Computed values

According to PBEsol+D3(BJ), ordered In0.25Al0.75N (space group P3m1) has a calculated maximum bandgap in the neighbourhood of the Fermi energy of 1.328 eV and a calculated HOMO-LUMO gap of 1.328 eV.
According to r2SCAN, ScInO3 (space group R-3) has a ΔEf of -2.82 eV per atom.
At the PBEsol level, ordered Hf0.5Zr0.5O2 (space group Pc) (remark: doubtful: it includes the strain energy of another functional's geometry) shows a ΔEf of -3.66 eV per atom.
At the PBE level, CuZnSSe (space group P3m1) shows a cell parameter a of 3.813 Å, a unit-cell edge length c of 6.535 Å, a ρ of 4.843 g/cm3, a mean distance to the closest neighbouring atom of 2.334 Å and a shortest nearest-neighbor distance of 2.299 Å.
At the PBEsol level, Ag2Tl2AsCl (100) (space group Pmn2_1) (film thickness 9.2 Å) shows an IP of 4.35 eV.
At the PBEsol level, the point defect Ga_Co in costibite cobalt sulfoantimonide (space group Pmn2_1) (1/8 substitution) (remark: doubtful: the average over energy may be far from the value at the Fermi level itself, and can even change the other way) shows an electronic DOS in a window of about ±0.4 eV centered on the Fermi energy of 0.315 states/eV per atom.
At the HSE06@PBE level, orthorhombic zinc silicon nitride (100) (film thickness 10.5 Å) shows an IP of 6.56 eV.
According to PBEsol, the (001) surface of rock-salt InP (space group Fm-3m) (10.9 Å film) has a surface energy γ of 0.43 J/m2. Experiment gives InP (F-43m) a surface energy of 0.86 J/m² (single crystal, (110) face, indentation bend fracture).
At the optB86b-vdW level, a 2D slab of silver(I) nitrite (space group Imm2) (1-layer slab) shows an IP of 6.56 eV.
At the LDA level, a 2D slab of Janus PtSSe (space group P3m1) (2-layer slab) shows a calculated direct gap Eg,dir of 0.900 eV.
According to r2SCAN, ordered Sn0.25Si0.75 (space group P-4m2) has a mean atomic volume of 23.4 Å^3/atom.
According to r2SCAN+D3(BJ), Hg2TeO4 (space group P2/c) has an electron band mass of 0.22 m0.
At the PBE level, MgGeO3 (space group C2/m) shows a cell parameter a of 12.11 Å, a b of 3.031 Å, a unit-cell edge length c of 6.182 Å, a ρ of 4.412 g/cm3, a mean distance to the closest neighbouring atom of 1.876 Å and an interaxial angle β in the conventional cell of 106.0 degrees. In experiments on MgGeO3 (ilmenite, R-3), the density is 4.97 g/cm³.
At the r2SCAN level, Hf4CN2 (100) (space group I4/mmm) (film thickness 6.7 Å) shows a work function Φ of 2.82 eV.
According to PBE+D3(BJ), the point defect S_Mo^{0} in NbMoS4 (space group P-3m1) (36 atoms per supercell) has an average outward movement of the atoms coordinating the defect site of 0.088 Å and a maximum host-atom displacement of 0.164 Å.
According to LDA, fcc nickel (311) (film thickness 5.2 Å) has a mean distance to the closest neighbouring atom of 2.348 Å, a film thickness t from the outermost nuclear positions of 3.919 Å and a shortest nearest-neighbor distance of 2.336 Å.
According to LDA, ordered KBr0.75Cl0.25 (space group Pm-3m) (remark: doubtful: it includes the strain energy of another functional's geometry) has a mixing enthalpy with respect to Fm-3m KCl and Fm-3m KBr of 7.727 meV atom⁻¹.
According to PBEsol, RhCo (10-10) (space group R-3m) (film thickness 5.3 Å) (remark: doubtful: it includes the strain energy of another functional's geometry) has a surface energy γ of 2.83 J/m2.
According to GLLB-SC, a sheet of HgSbSe3 has an electron band mass of 0.18 m0.
According to GFN1-xTB (tight binding), Ge5Si (space group P3m1) has a calculated maximum bandgap in the neighbourhood of the Fermi energy of 0.227 eV and a calculated HOMO-LUMO gap of 0.227 eV.
According to PBEsol, the point defect N_O in argentous oxide (space group P4_2/nnm) (25% N-doped, under -0.8% (001) epitaxial strain) (remark: doubtful) has a unit-cell edge length c of 4.689 Å.
According to PBE, K4Na2Al2As3P (space group Cm) has a ρ of 2.583 g/cm3, a mean distance to the closest neighbouring atom of 2.849 Å, a cell parameter a of 16.47 Å, a b of 6.471 Å, a unit-cell edge length c of 6.776 Å and an interaxial angle β in the conventional cell of 114.2 degrees.
According to SevenNet-0+D3(BJ) (machine-learned potential), InGa3Se3S (space group P3m1) has a ΔEf of -0.57 eV per atom.
According to PET-OMat-S (machine-learned potential), HfZrTi2Ge2Si6 (space group C2) has a G_Hill of 86.72 GPa, a VRH-averaged elastic modulus E of 210.8 GPa, a maximum zone-centre phonon frequency ω_max of the modelled cell of 362.3 cm^-1, a mixing enthalpy with respect to C2 HfTiGeSi3 and C2 ZrTiGeSi3 of -0.252 meV atom⁻¹, a νH of 0.216 and a polycrystalline longitudinal sound velocity of 6.351 km/s.
At the PBEsol level, digold trioxide (010) (space group Fdd2) (film thickness 12.8 Å) shows a mean distance to the closest neighbouring atom of 1.975 Å, a film thickness t from the outermost nuclear positions of 11.61 Å and a shortest nearest-neighbor distance of 1.947 Å.
At the PBE level, copper aluminum telluride (110) (space group I-42d) (film thickness 6.5 Å) shows a calculated electronic band gap of 0.29 eV. When bulk CuAlTe2 (I-42d) is measured, the band gap is 2.06 eV.
At the PBEsol level, Na3Li3Cl4Br2 (space group C2/m) shows a ρ of 2.643 g/cm3, a mean distance to the closest neighbouring atom of 2.614 Å, a cell parameter a of 6.684 Å, a b of 11.67 Å, a unit-cell edge length c of 6.652 Å and an interaxial angle β in the conventional cell of 108.6 degrees.
According to PBEsol, FeCoPtNi (110) (space group Pmm2) (film thickness 6.3 Å) has a mean distance to the closest neighbouring atom of 2.474 Å, a film thickness t from the outermost nuclear positions of 4.236 Å and a shortest nearest-neighbor distance of 2.449 Å.
At the PBE level, a neutral Li-on-Nb antisite in Li2TaNbO6 (space group R3) (40-atom cell) shows a calculated maximum bandgap in the neighbourhood of the Fermi energy of 3.297 eV and a calculated HOMO-LUMO gap of 0.000 eV.
At the r2SCAN+D3(BJ) level, BiSb3STe2Se3 (space group Cm) (remark: doubtful: it includes the strain energy of another functional's geometry) shows a ΔEf of -0.20 eV per atom.
According to EAM (force field), L21 ZrCu2Al (110) (film thickness 6.6 Å) has a surface energy γ of 1.66 J/m2.
According to PBEsol, MoCrAlC (space group P6_3mc) has a cell parameter a of 2.913 Å and a unit-cell edge length c of 13.02 Å.